Computed values

Formula; Space group; Case; measured; Functional; Remark; Average volume per atom [Å^3/atom]
TaWSSe3; P3m1; +0.75% biaxial strain parallel to (0001); -; r2SCAN+rVV10; -; 21.1
wurtzite zinc monosulfide; P6_3mc; -; volume = 19.81 Å³/atom (diffraction); DFT (r2SCAN); -; 19.6
ordered In0.25Ga0.5Al0.25As; Cm; uniaxially strained by +1.5% along [001]; -; DFT-LDA; -; 23.6
rock-salt silver monobromide; -; -; volume = 24.04 Å³/atom (diffraction); revPBE; -; 26.8
altaite (lead monotelluride); -; -; volume = 33.60 Å³/atom (diffraction); DFT (PBEsol); -; 33.3
ordered Ba0.5Sr0.5ZrO3; Pmm2; uniaxially strained by +3% along [001]; -; MACE-MPA-0 (machine-learned potential); -; 15.4
Al4C2Ge; R3m; P = 1.5 GPa; -; PET-OMAD-S (machine-learned potential); -; 14.0
ZrMoN2; Pmm2; -; -; SevenNet-0 (machine-learned potential); -; 11.2
hcp zirconium; -; -; volume = 23.28 Å³/atom (diffraction); MS2; -; 23.2
Cd2STe; P3m1; +3% biaxial strain in the (0001) plane; -; DFT (PBEsol); -; 30.0
InGa4As5; R3m; -0.8% uniaxial strain along [1-100]; -; PET-OMat-S (machine-learned potential); -; 24.9
WMoCo6; P-6m2; -; -; DFT (r2SCAN); doubtful; 11.3
PbSi7C8; R3m; -; -; PET-OMAD-S (machine-learned potential); -; 11.2
ordered BaPd2P0.5As1.5; P4mm; +1% biaxial strain parallel to (110); -; DFT (PBE); -; 22.6
Ge3Sc2Se3Te3; C2/m; at 1.5 GPa; -; MACE-MPA-0 (machine-learned potential); -; 25.4
ordered Mg0.25Cd0.5Zn0.25S; P3m1; -; -; PET-MAD-S 1.6 (machine-learned potential); -; 23.2
B1 zinc telluride; -; -; ZnTe (F-43m): volume = 28.22 Å³/atom (diffraction); DFT (PBE); doubtful; 23.9
NiCu2Zn; P4/mmm; +2% biaxial strain parallel to (001); unstrained NiCu2Zn (P4/mmm): volume = 12.01 Å³/atom (diffraction); DFT (r2SCAN); -; 11.7
Sr3In; Fm-3m; -; -; DFT (PBE); -; 40.6
CaBiI; Fmmm; P = 6 GPa; -; MACE-MPA-0 (machine-learned potential); doubtful: it relaxed to a cell whose proportions differ from the given one's by over 8%; 30.0
BiSbTe2; P3m1; -; -; SevenNet-l3i5+D3(BJ) (machine-learned potential); -; 32.5
NdRh3C; Pm-3m; -; -; DFT (r2SCAN); -; 14.9
Pd3Ni3GeSi2; P-6; +1.5% biaxial strain parallel to (0001); -; DFT (PBE); -; 13.2
CoPd3Ni2Si3; I-4m2; -; -; DFT (r2SCAN); -; 14.2